DFT results

1. Li2TaNbO6 (R3), neutral Li vacancy (site 2 of 2), 40-atom cell, from the pure elements: DFT (PBE) energy of formation 4.99 eV
2. Mg2HgZnO4 (Pmmm), under +1% of biaxial strain in the (100) plane: DFT (PBEsol) unit-cell edge length a 4.422 Å, b-axis length 4.504 Å, lattice constant c 4.522 Å
3. Cu2Al3 (P-3m1), Zn substituting for Al (11-fold site), under +1.6% of biaxial strain in the (0001) plane, 1 in 27: DFT (PBE) D(E) averaged from about 0.4 eV below to about 0.4 eV above EF 0.286 states/eV per atom
4. Ag2CuAl3 (P3m1), neutral H in an interstitial position, 24-atom supercell: DFT (PBE) D(E) averaged from about 0.4 eV below to about 0.4 eV above EF 0.292 states/eV per atom
5. AlCl3, Si substituting for Al in a sheet, 1 in 8: HSE03 VBM depth below vacuum 5.71 eV
6. In3P2Sb (P3m1), Se substituting for Sb, 1 in 4: PET-OMat-S (machine-learned potential) substitution energy -0.97 eV
7. indium(I) bromide (Cmcm), 2D sheet, number of layers: 1: SCAN CBM depth below vacuum 2.45 eV
8. KSb2 (Fd-3m): r2SCAN+rVV10 (remark: doubtful: the k-mesh, or the interpolation on it, may be too coarse) D(E) averaged from about 0.4 eV below to about 0.4 eV above EF 0.249 states/eV per atom
9. Pb2CdS2Se (P-3m1), (10-10) surface, 14.2 Å film: DFT (LDA) VBM depth below vacuum 5.04 eV
10. W2MoCrN4(010) surface (Cm), t_film = 4.2 Å: DFT (PBEsol) D(E) averaged from about 0.2 eV below to about 0.2 eV above EF 0.635 states/eV per atom, degree of spin polarisation around EF 25.20 %, max. atomic spin moment ms 0.846 μ_B
11. Mg2Si (Fm-3m): DFT (LDA) bulk modulus B0 60 GPa [lab value: bulk modulus = 57 GPa]
12. europium monoxide (Fm-3m): SevenNet-l3i5 (machine-learned potential) volume per atom 16.4 Å³/atom [lab value: volume = 17.01 Å³/atom (diffraction)]
13. Ni3Fe, (111) film, about 8 Å thick: DFT (PBEsol) (remark: doubtful) degree of spin polarisation around EF -64.18 %
14. Sc4InN5 (R-3m): DFT (PBE) calculated largest spacing between adjacent energy levels near the Fermi level 0.489 eV, calculated HOMO-LUMO gap 0.489 eV
15. HfWN2 (P-6m2): DFT (r2SCAN) D(E) averaged from about 0.4 eV below to about 0.4 eV above EF 0.143 states/eV per atom
16. C15 YIr2 (Fd-3m), neutral Ir vacancy, 24-atom cell: DFT (PBEsol) D(E) averaged from about 0.4 eV below to about 0.4 eV above EF 0.723 states/eV per atom
17. CdHgSnS4 (I-4), neutral antisite Cd on the Hg sublattice, supercell size: 35 atoms, reference: pure elements: DFT (PBEsol) energy of formation -0.81 eV
18. white tin (tin), (001) surface, t_film = 8.7 Å: r2SCAN+rVV10 (remark: doubtful) D(E) averaged from about 0.2 eV below to about 0.2 eV above EF 0.453 states/eV per atom
19. LaRh2As2(100) surface (P4/nmm), t_film = 6.5 Å: DFT (r2SCAN) (remark: doubtful: it includes the strain energy of another functional's geometry) surface formation energy 1.10 J m⁻²
20. In2Sc4AlN7 (Imm2): PET-OMat-S (machine-learned potential) ω_max(Γ) of the simulation cell 658.7 cm-1
21. BaAg2HfO4(010) surface (C2/m), t_film = 8.5 Å: MACE-MPA-0 (machine-learned potential) surface formation energy 0.45 J m⁻²
22. Sr4Ti2NbSnO12 (I4/mmm): DFT (PBE) calculated bandgap 0.00 eV
23. ScFeGe (P31m), Ru substituting for Fe, 1 in 9: rev-vdW-DF2 D(E) averaged from about 0.4 eV below to about 0.4 eV above EF 0.923 states/eV per atom, degree of spin polarisation around EF -42.07 %, total spin moment ms of the cell 13.44 μ_B, max. atomic spin moment ms 1.994 μ_B
24. GaAl2P3 (P1), Sn substituting for Al (site 2 of 4), 1 out of 8: DFT (PBE) substitution energy 1.99 eV
25. boron arsenide (P63/mmc), 2D sheet, N = 2 layers: hybrid DFT (HSE06) calculated lowest direct bandgap 0.661 eV [lab value: bulk BAs (zinc blende, F-43m): smallest direct gap = 4.12 eV (300 K, spectroscopic ellipsometry)]
26. PtAu(10-10) surface (R-3m), t_film = 6.5 Å: DFT (r2SCAN) (remark: doubtful: it includes the strain energy of another functional's geometry) surface formation energy 1.40 J m⁻²
27. Hf2ZrSe3Te3 (Cm), 2D sheet, N = 2 layers: optB88-vdW vacuum work function 5.15 eV
28. ordered Sn0.5Si0.5O2(010) surface (Cmmm), t_film = 6.4 Å: PBE0@PBE calculated bandgap 4.31 eV
29. SnS (Pnma), (010) surface, 8.1 Å film: DFT (PBEsol) average nearest-neighbour interatomic distance 2.555 Å, distance between the top and bottom atomic planes of the slab 5.909 Å, closest atom–atom distance 2.510 Å
30. lonsdaleite germanium(10-10) surface, 3.5 Å film with H-terminated surfaces: DFT (LDA) γ (relative to bulk and molecular H2) 0.133 J m⁻²
31. zinc-blende mercury sulfide: r2SCAN+D3(BJ) volume per atom 25.8 Å³/atom [lab value: volume = 25.05 Å³/atom (diffraction)]
32. InGa3TeSe3 (P3m1): hybrid DFT (HSE06) calculated largest spacing between adjacent energy levels near the Fermi level 0.530 eV, calculated HOMO-LUMO gap 0.530 eV